Formula & Symmetry & Method & Volume [Å³ per atom] & measured \\
\hline
AgBi2Se3Cl & P21/m & r2SCAN+rVV10 & 25 & volume = 25.25 Å³/atom (diffraction) \\
CuCr(PO4)2 & P21/m & r2SCAN+U & 11 & - \\
C17H18FeO & P1 & r2SCAN+rVV10 & 9 & - \\
EuAl2Br8 & P2/c & r2SCAN+rVV10 & 33 & - \\